Simulation summary

rhombohedral ZnHgSeTe [R3m, No. 160] was studied in PET-OMAD-S (machine-learned potential) (remark: without LO-TO splitting), where its highest Γ-point phonon frequency equals 175 1/cm.

Within PET-MAD-S 1.6 (machine-learned potential), tetragonal Tl<sub>2</sub>CdGeTe<sub>4</sub> [I-42m, No. 121] (under uniaxial strain of -1% in the [001] direction) (remark: without LO-TO splitting) is found to have a highest Γ-point phonon frequency of 218 1/cm.

Within SevenNet-0 (machine-learned potential), orthorhombic Ru<sub>2</sub>NiCu<sub>2</sub> [Immm, No. 71] (remark: doubtful: it relaxed to a cell whose proportions differ from the given one's by over 8%; without LO-TO splitting) is found to have a highest Γ-point phonon frequency of 269 1/cm.

A two-dimensional crystal of MoSeTe (isotropic in-plane strain of +2.4%) was studied in DFT (PBEsol) (remark: without LO-TO splitting), where its highest Γ-point phonon frequency equals 319 1/cm.

Within PET-OMat-S (machine-learned potential), tetragonal As<sub>2</sub>S<sub>2</sub>Te [I4<sub>1</sub>md, No. 109] (remark: without LO-TO splitting) is found to have a highest Γ-point phonon frequency of 369 1/cm.

hexagonal Au<sub>2</sub>In [P6<sub>3</sub>/mmc, No. 194] was studied in SevenNet-l3i5 (machine-learned potential) (remark: without LO-TO splitting), where its highest Γ-point phonon frequency equals 134 1/cm.

Within DFT (PBEsol), rhombohedral Mg<sub>5</sub>Zn<sub>2</sub>O<sub>7</sub> [R-3m, No. 166] (remark: without LO-TO splitting) is found to have a highest Γ-point phonon frequency of 664 1/cm.

Within SevenNet-0 (machine-learned potential), cubic trimagnesium diphosphide [Pn-3m, No. 224] (+1.5% (111) biaxial strain) (remark: without LO-TO splitting) is found to have a highest Γ-point phonon frequency of 317 1/cm.

Within GFN1-xTB (tight binding), rhombohedral ordered PbSe<sub>0.5</sub>Te<sub>0.5</sub> [R-3m, No. 166] (remark: without LO-TO splitting) is found to have a highest Γ-point phonon frequency of 168 1/cm.

rhombohedral zinc germanium dinitride [R3m, No. 160] was studied in PET-OMAD-S+D3(BJ) (machine-learned potential) (remark: without LO-TO splitting), where its highest Γ-point phonon frequency equals 778 1/cm. Experimentally, ZnGeN2 (Pna21) has a highest zone-centre phonon of 785.9 cm⁻¹ (single crystal, polarized micro-Raman).

tetragonal Al<sub>3</sub>PAs<sub>2</sub> [I-4m2, No. 119] (under uniaxial strain of +1.5% in the [100] direction) was studied in DFT-LDA (remark: without LO-TO splitting), where its highest Γ-point phonon frequency equals 423 1/cm.

orthorhombic Ba<sub>2</sub>TiSnO<sub>6</sub> [Amm2, No. 38] was studied in DFT (PBEsol) (remark: without LO-TO splitting), where its highest Γ-point phonon frequency equals 687 1/cm.

Within PET-OMAD-S (machine-learned potential), rock-salt niobium(III) nitride (at 8 GPa) (remark: without LO-TO splitting) is found to have a highest Γ-point phonon frequency of 455 1/cm.

trigonal Y<sub>2</sub>S<sub>2</sub>Se [P-3m1, No. 164] was studied in PBE+D3(BJ) (remark: without LO-TO splitting), where its highest Γ-point phonon frequency equals 303 1/cm.

Within MACE-MPA-0 (machine-learned potential), KLaZrRuO6 [F-43m] (remark: without LO-TO splitting) is found to have a highest Γ-point phonon frequency of 772 1/cm.

monoclinic Zr<sub>2</sub>Ta<sub>3</sub>C<sub>5</sub> [C2/m, No. 12] was studied in MACE-MPA-0 (machine-learned potential) (remark: without LO-TO splitting), where its highest Γ-point phonon frequency equals 667 1/cm.

GeTiO3 [Pm-3m] was studied in DFT (PBE) (remark: without LO-TO splitting), where its highest Γ-point phonon frequency equals 548 1/cm.

tetragonal CsLaBi [I4/mmm, No. 139] was studied in MACE-MPA-0 (machine-learned potential) (remark: without LO-TO splitting), where its highest Γ-point phonon frequency equals 102 1/cm.

AgCu2Al [R3m] was studied in EAM (force field) (remark: without LO-TO splitting), where its highest Γ-point phonon frequency equals 254 1/cm.

Within DFT (PBEsol), hexagonal InGaO<sub>3</sub> [P6<sub>3</sub>/mmc, No. 194] (+2% (0001) biaxial strain) (remark: without LO-TO splitting) is found to have a highest Γ-point phonon frequency of 654 1/cm.

hexagonal NbW<sub>3</sub>Se<sub>8</sub> [P-6m2, No. 187] ((0001) plane strained biaxially by +3%, remaining dimensions unchanged) was studied in rVV10 (remark: without LO-TO splitting), where its highest Γ-point phonon frequency equals 283 1/cm.

hexagonal Ta<sub>2</sub>CN [P-6m2, No. 187] (+2.4% axial strain along [0001] at fixed cross-section) was studied in SevenNet-0 (machine-learned potential) (remark: without LO-TO splitting), where its highest Γ-point phonon frequency equals 572 1/cm.

In2Ga3PAs4 [R3m] was studied in PET-MAD-S 1.6+D3(BJ) (machine-learned potential) (remark: without LO-TO splitting), where its highest Γ-point phonon frequency equals 358 1/cm.

Within DFT (PBE), orthorhombic La<sub>4</sub>N<sub>2</sub>Te<sub>3</sub> [Pnnm, No. 58] (remark: without LO-TO splitting) is found to have a highest Γ-point phonon frequency of 474 1/cm.

Within DFT (PBEsol), Cu2O [R-3m] (remark: without LO-TO splitting) is found to have a highest Γ-point phonon frequency of 679 1/cm. Experiment gives Cu2O (cuprite, Pn-3m) a highest zone-centre phonon of 605 cm⁻¹ (single crystal, infrared reflectance with Kramers-Kronig transformation).

hexagonal ordered Sc<sub>0.5</sub>In<sub>0.5</sub>N [P-6m2, No. 187] (under uniaxial strain of +1.2% in the [0001] direction) was studied in PET-OMat-S (machine-learned potential) (remark: without LO-TO splitting), where its highest Γ-point phonon frequency equals 535 1/cm.

hexagonal YSc [P-6m2, No. 187] ((0001) plane strained biaxially by +2.4%, remaining dimensions unchanged) was studied in DFT (PBEsol) (remark: without LO-TO splitting), where its highest Γ-point phonon frequency equals 191 1/cm.

tetragonal Pb<sub>2</sub>TiMnO<sub>6</sub> [P4/mmm, No. 123] was studied in SevenNet-l3i5 (machine-learned potential) (remark: without LO-TO splitting), where its highest Γ-point phonon frequency equals 647 1/cm.

rhombohedral SrPbSe<sub>2</sub> [R-3m, No. 166] was studied in DFT-LDA (remark: without LO-TO splitting), where its highest Γ-point phonon frequency equals 149 1/cm.

Within DFT (PBE), a two-dimensional crystal of ordered Mo<sub>0.5</sub>W<sub>0.5</sub>S<sub>2</sub> (remark: without LO-TO splitting) is found to have a highest Γ-point phonon frequency of 447 1/cm.

Within PBE+D3, hexagonal AlBNAs [P-6m2, No. 187] (at 3 GPa) (remark: without LO-TO splitting) is found to have a highest Γ-point phonon frequency of 970 1/cm.

Within DFT (PBE), trigonal RhPt<sub>2</sub> [P-3m1, No. 164] ((0001) plane strained biaxially by +2.25%, remaining dimensions unchanged) (remark: without LO-TO splitting) is found to have a highest Γ-point phonon frequency of 180 1/cm.